With PBE, we obtain for fluorite-type copper dialuminide a calculated density of 4.029 g cm⁻³, a mean distance to the closest neighbouring atom of 2.506 Å, an a of 5.786 Å and a Cu-site bond length averaged over the 8 nearest neighbours of 2.506 Å. In the lab, CuAl2 (θ, I4/mcm) shows a density of 4.36 g/cm³.

With PBE, we obtain for HfSiO4 (hafnium(IV) silicate) (C2/m) a calculated density of 6.533 g cm⁻³, a mean distance to the closest neighbouring atom of 1.835 Å, an a of 10.49 Å, a b-axis length of 3.781 Å, a c-axis lattice parameter of 7.429 Å and a cell angle beta (conventional cell) of 111.0 degrees. Experimentally, HfSiO4 (hafnon (zircon type), I41/amd) has a density of 6.97 g/cm³.

Calculations on YV3O6 (R3) with PBE yield a calculated density of 5.082 g cm⁻³, a mean distance to the closest neighbouring atom of 2.009 Å, an a of 5.241 Å, a c-axis lattice parameter of 13.92 Å and a V-site bond length averaged over the 6 nearest neighbours of 2.031 Å.

Calculations on β-quartz GeO2 (P6222) with PBE yield a calculated density of 3.441 g cm⁻³, a mean distance to the closest neighbouring atom of 1.750 Å, an a of 5.426 Å, a c-axis lattice parameter of 5.941 Å and a Ge-site bond length averaged over the 4 nearest neighbours of 1.750 Å. Experimentally, GeO2 (tetragonal, P42/mnm) has a density of 6.239 g/cm³ (298 K).

With r2SCAN, we obtain for Si7C (P-43m) (-3% (001) biaxial strain) a calculated density of 2.608 g cm⁻³, a mean distance to the closest neighbouring atom of 2.101 Å, a shortest C–neighbor distance in the first coordination shell of 1.984 Å, a longest C bond length in the first coordination shell of 1.984 Å and a lattice strain Δd/d0 of the (001) planes of 2.089 %.

Calculations on HfSi2O6 (C2) with PBEsol yield a calculated density of 3.927 g cm⁻³, a mean distance to the closest neighbouring atom of 1.659 Å, an a of 9.838 Å, a b-axis length of 4.911 Å, a c-axis lattice parameter of 5.791 Å and a cell angle beta (conventional cell) of 92.22 degrees.

Calculations on CaSrTi2O6 (Amm2) with PBE yield a calculated density of 4.333 g cm⁻³, a mean distance to the closest neighbouring atom of 2.000 Å, an a of 3.877 Å, a b-axis length of 7.687 Å, a c-axis lattice parameter of 8.215 Å and a Sr-site bond length averaged over the 4 nearest neighbours of 2.608 Å.

With PBEsol, we obtain for BiTaO4 (bismuth orthotantalate) (I4_1/amd) a calculated density of 8.040 g cm⁻³, a mean distance to the closest neighbouring atom of 1.938 Å, an a of 7.449 Å, a c-axis lattice parameter of 6.758 Å and a minimum Bi–neighbor distance d_min of 2.362 Å. When BiTaO4 (phase not stated) is measured, the density is 9.149 g/cm³ (from XRD lattice parameters).

With PBE, we obtain for BaSrRuTiO6 (P42/mmc) a calculated density of 6.194 g cm⁻³, a mean distance to the closest neighbouring atom of 2.139 Å, an a of 5.665 Å and a c-axis lattice parameter of 7.850 Å.

With PBE, we obtain for D03 Cu3Sn (at a pressure of 3 GPa) a calculated density of 8.970 g cm⁻³, a mean distance to the closest neighbouring atom of 2.650 Å and a minimum Sn–neighbor distance d_min of 2.650 Å. As measured, Cu3Sn (orthorhombic Cu3Ti type, Pmmn) at ambient pressure has a density of 8.9 g/cm³.

With PBE, we obtain for hcp elemental potassium (P6_3/mmc) a calculated density of 0.880 g cm⁻³, a mean distance to the closest neighbouring atom of 4.668 Å, an a of 4.668 Å, a c-axis lattice parameter of 7.815 Å and a minimum K–neighbor distance d_min of 4.668 Å. In experiments on K (Im-3m), the density is 860 kg/m³ (at STP).

With PBE, we obtain for Nb4VSi (P4/mcc) a calculated density of 7.363 g cm⁻³, a mean distance to the closest neighbouring atom of 2.643 Å, an a of 6.280 Å, a c-axis lattice parameter of 5.154 Å and a V-site bond length averaged over the 10 nearest neighbours of 2.682 Å.

With LDA, we obtain for TiAlO3 (R3c) a calculated density of 4.435 g cm⁻³, a mean distance to the closest neighbouring atom of 1.881 Å, an a of 4.913 Å, a c-axis lattice parameter of 13.20 Å and a Ti-site bond length averaged over the 6 nearest neighbours of 2.021 Å.

Calculations on Cr4TiCN4 (P3m1) with PBE yield a calculated density of 6.331 g cm⁻³, a mean distance to the closest neighbouring atom of 2.033 Å, an a of 2.726 Å, a c-axis lattice parameter of 13.20 Å and a Cr-site bond length averaged over the 6 nearest neighbours of 2.028 Å.

Calculations on Ga3InO6 (Cm) with PBE yield a calculated density of 5.904 g cm⁻³, a mean distance to the closest neighbouring atom of 1.933 Å, an a of 12.55 Å, a b-axis length of 3.164 Å, a c-axis lattice parameter of 6.148 Å and a cell angle beta (conventional cell) of 104.6 degrees.

Calculations on Al4NPAs2 (Pmm2) with PBE+D3(BJ) yield a calculated density of 3.151 g cm⁻³, a mean distance to the closest neighbouring atom of 2.123 Å, an a of 3.718 Å, a b-axis length of 6.219 Å, a c-axis lattice parameter of 6.901 Å and a d_avg (Al site to first-shell neighbours) of 2.136 Å.

With PBE, we obtain for Na2Li2TeSe3 (P3m1) a calculated density of 3.622 g cm⁻³, a mean distance to the closest neighbouring atom of 2.745 Å, an a of 4.552 Å, a c-axis lattice parameter of 10.85 Å and a d_avg (Te site to first-shell neighbours) of 2.646 Å.

Calculations on CdHfSi2O7 (C2) with PBE yield a calculated density of 5.515 g cm⁻³, a mean distance to the closest neighbouring atom of 1.733 Å, an a of 6.870 Å, a b-axis length of 8.651 Å, a c-axis lattice parameter of 4.769 Å and a cell angle beta (conventional cell) of 102.8 degrees.

Calculations on Mg2Mn2SSeTe2 (P4mm) with rev-vdW-DF2 (remark: not the ground state) yield a calculated density of 4.959 g cm⁻³, a mean distance to the closest neighbouring atom of 2.626 Å, an a of 3.959 Å, a c-axis lattice parameter of 11.21 Å and a d_avg (Mn site to first-shell neighbours) of 2.741 Å.

Calculations on orthorhombic strontium dihydride with PBEsol yield a calculated density of 3.471 g cm⁻³, a mean distance to the closest neighbouring atom of 2.449 Å, an a of 6.248 Å, a b-axis length of 3.812 Å, a c-axis lattice parameter of 7.201 Å and a Sr-site bond length averaged over the 9 nearest neighbours of 2.558 Å. As measured, it has a density of 3.26 g/cm³ (orthorhombic) and a = 6.382, b = 3.874, c = 7.322 Å (powder X-ray diffraction, on the paper's own axes).

With PBE, we obtain for TaWN2 (Pmm2) a calculated density of 15.32 g cm⁻³, a mean distance to the closest neighbouring atom of 2.217 Å, an a of 2.893 Å, a b-axis length of 2.916 Å, a c-axis lattice parameter of 5.048 Å and a W-site bond length averaged over the 6 nearest neighbours of 2.216 Å.

Calculations on YGaAlN3 (P2_1) with PBEsol yield a calculated density of 4.952 g cm⁻³ and a mean distance to the closest neighbouring atom of 1.956 Å.

Calculations on In2GaAlAs4 (R3m) with PBE yield a calculated density of 4.892 g cm⁻³, a mean distance to the closest neighbouring atom of 2.533 Å, an a of 4.217 Å, a c-axis lattice parameter of 41.39 Å and an As-site bond length averaged over the 4 nearest neighbours of 2.586 Å.

With PBE, we obtain for AuSbO2 (P4mm) a calculated density of 9.397 g cm⁻³, a mean distance to the closest neighbouring atom of 2.197 Å, an a of 3.762 Å, a c-axis lattice parameter of 4.380 Å and a Sb-site bond length averaged over the 4 nearest neighbours of 2.125 Å.